Calculated properties

We ran r²SCAN on defect chalcopyrite zinc indium telluride (P = 3 GPa) and found that its volume per atom is 31.5 Å³/atom. When InScO3 (P63/mmc) (-0.75% biaxial strain in the (0001) plane) is calculated with GGA-PBEsol, the volume per atom is 12.6 Å³/atom. We ran PBE+D3(BJ) on Ga2 S1 Se3 Tl2 (P3m1, no. 156) and found that its volume per atom is 26.6 Å³/atom. We ran MACE-MPA-0 (machine-learned potential) on Ge3Si3N8 (Pm) and found that its volume per atom is 11.6 Å³/atom. We ran GGA-PBEsol on CuAu-ordered AISe (P4̄m2, no. 115) and found that its volume per atom is 27.2 Å³/atom. In experiments on AgInSe2 (I-42d), the volume is 27.00 Å³/atom (diffraction). When In (indium metal) (Pm3̄m, no. 221) is calculated with rSCAN, the volume per atom is 28.0 Å³/atom. In experiments on In (I4/mmm), the volume is 26.02 Å³/atom (diffraction). When Ni3 Si4 Tm2 (Cmce, no. 64) is calculated with GGA-PBE, the volume per atom is 14.7 Å³/atom. We ran PET-OMat-S (machine-learned potential) on Cd1 Ni1 O2 (R3̄m, no. 166) and found that its volume per atom is 11.4 Å³/atom.